Computed values

compound, space group, system, measured, method, remark, result
Mo5Ge2Si3, P4/mmm, -, -, DFT-LDA, -, DOS near E_F (about ±0.2 eV) 0.970 states/eV per atom
In3AlSb2As2, R3m, +2.4% biaxial strain in the (0001) plane, -, optB86b-vdW, -, DOS near E_F (about ±0.2 eV) 0.044 states/eV per atom
Ba2CoAuN, P4/mmm, at 3 GPa, -, HSE06 hybrid DFT, -, DOS near E_F (about ±0.2 eV) 0.362 states/eV per atom
NbWV2Ge2, P4mm, -, -, SCAN, -, DOS near E_F (about ±0.2 eV) 0.656 states/eV per atom
InSnSb, P6_3mc, +1.2% uniaxial strain along [0001], -, DFT-LDA, -, DOS near E_F (about ±0.2 eV) 0.429 states/eV per atom
IrCu8, I4/mmm, +0.75% uniaxial strain along [110], -, DFT (PBEsol), -, DOS near E_F (about ±0.2 eV) 0.473 states/eV per atom; strain-induced change in total energy 0.196 meV/atom; stress along the uniaxial loading direction (positive for tension) 0.638 GPa
Al5P4Sb, R3m, -0.5% biaxial strain in the (0001) plane, -, AM05, -, DOS near E_F (about ±0.2 eV) 0.049 states/eV per atom
Nb2Ge3, I4/mmm, -, -, DFT-LDA, -, DOS near E_F (about ±0.2 eV) 0.515 states/eV per atom
PbSi3, C2/m, -, -, r²SCAN+rVV10, -, DOS near E_F (about ±0.2 eV) 0.070 states/eV per atom
BaPdAg2, R-3m, -, -, DFT (PBEsol), -, DOS near E_F (about ±0.2 eV) 0.443 states/eV per atom; ⟨v_F⟩ 5.964 10⁵ m/s; modulus of rigidity (Hill average) 17.83 GPa; E_VRH 47.94 GPa; elastic tensor component C11 117.4 GPa; elastic tensor component C12 51.85 GPa
WPtGe, P4/nmm, -, -, DFT-LDA, -, DOS near E_F (about ±0.2 eV) 0.665 states/eV per atom
VRuAgZn, F-43m, on the lattice of VRuRhZn, -, r2SCAN meta-GGA, -, DOS near E_F (about ±0.2 eV) 0.681 states/eV per atom; ⟨v_F⟩ 3.291 10⁵ m/s; spin polarization near the Fermi level 27.22 %; maximum site-projected spin moment 1.510 μB
Mg2ZrPt4Ge, P4/mmm, -, -, OFR2, -, DOS near E_F (about ±0.2 eV) 0.569 states/eV per atom
Sn3SiGe4, Amm2, -, -, HSE06 hybrid DFT, -, DOS near E_F (about ±0.2 eV) 0.025 states/eV per atom
MoAl4, R-3m, -, -, DFT (PBEsol), -, DOS near E_F (about ±0.2 eV) 0.444 states/eV per atom; unscreened plasma energy averaged over polarisation directions 6.495 eV; Drude plasma frequency for light polarized in the basal plane 7.135 eV; Drude plasma energy ħω_p along the c axis 4.974 eV; orientation-averaged ρλ product 9.739 10⁻¹⁶ Ω m²; in-plane ρλ product 8.335 10⁻¹⁶ Ω m²
PtNO2F6, Cmmm, at 1 GPa, -, r2SCAN meta-GGA, -, DOS near E_F (about ±0.2 eV) 0.519 states/eV per atom; spin polarization near the Fermi level -93.67 %; maximum site-projected spin moment 0.421 μB
TaMo8, I4/mmm, -, -, r2SCAN meta-GGA, -, DOS near E_F (about ±0.2 eV) 0.483 states/eV per atom
dicobalt silicide (Co2Si), P-62m, -, -, DFT (PBEsol), -, DOS near E_F (about ±0.2 eV) 0.897 states/eV per atom; spin polarization near the Fermi level -48.11 %; maximum site-projected spin moment 1.055 μB
WZnAl2, I-4m2, at 10 GPa, -, rMS-RPBEl, -, DOS near E_F (about ±0.2 eV) 0.126 states/eV per atom
TiWCu2Ge4, P4mm, -, -, DFT (PBEsol), -, DOS near E_F (about ±0.2 eV) 0.324 states/eV per atom; modulus of rigidity (Hill average) 76.82 GPa; E_VRH 197.4 GPa; elastic tensor component C11 229.1 GPa; elastic tensor component C12 136.2 GPa; elastic tensor component C13 104.8 GPa
Ti4TaCu3, P4/mmm, -, -, DFT-LDA, -, DOS near E_F (about ±0.2 eV) 1.262 states/eV per atom
ZrVW2N2, Amm2, -, -, r2SCAN meta-GGA, -, DOS near E_F (about ±0.2 eV) 0.553 states/eV per atom; unscreened plasma energy averaged over polarisation directions 3.682 eV; orientation-averaged ρλ product 13.11 10⁻¹⁶ Ω m²
In3NAs2, P3m1, -, -, WC, -, DOS near E_F (about ±0.2 eV) 0.131 states/eV per atom
YLiGa, P6_3/mmc, at 4 GPa, -, MS1, -, DOS near E_F (about ±0.2 eV) 0.929 states/eV per atom
Ti2WNi, P4/mmm, -, -, OFR2, -, DOS near E_F (about ±0.2 eV) 0.900 states/eV per atom; ⟨v_F⟩ 3.374 10⁵ m/s
calcium magnesium silicide (CaMgSi), P4/nmm, -, -, DFT (PBEsol), -, DOS near E_F (about ±0.2 eV) 0.127 states/eV per atom; modulus of rigidity (Hill average) 36.85 GPa; E_VRH 89.18 GPa; elastic tensor component C11 104.3 GPa; elastic tensor component C12 16.84 GPa; elastic tensor component C13 31.47 GPa
Ni2GaAl, Fm-3m, -, -, DFT (PBEsol), -, DOS near E_F (about ±0.2 eV) 0.423 states/eV per atom; ⟨v_F⟩ 7.166 10⁵ m/s; unscreened plasma energy averaged over polarisation directions 7.268 eV; orientation-averaged ρλ product 7.152 10⁻¹⁶ Ω m²
YZrZn4, F-43m, on the lattice of YZrAl4, -, rSCAN, -, DOS near E_F (about ±0.2 eV) 1.198 states/eV per atom
palladium silicide (Pd2Si), Immm, on the lattice of Cu2Si, unstrained Pd2Si (P-62m): plasma energy = 2.8 eV (Drude fit to optical constants), DFT (PBEsol), -, DOS near E_F (about ±0.2 eV) 0.411 states/eV per atom; ⟨v_F⟩ 7.804 10⁵ m/s; unscreened plasma energy averaged over polarisation directions 7.964 eV; orientation-averaged ρλ product 6.797 10⁻¹⁶ Ω m²
ZrTiAgIn, P4mm, on the lattice of ZrTiCuIn, -, mBEEF, -, DOS near E_F (about ±0.2 eV) 0.735 states/eV per atom
InAs, P4/nmm, -, -, r²SCAN+rVV10, doubtful, DOS near E_F (about ±0.2 eV) 0.252 states/eV per atom
In3SbTe2, Immm, on the lattice of Sc3SbTe2, -, r2SCAN meta-GGA, -, DOS near E_F (about ±0.2 eV) 0.249 states/eV per atom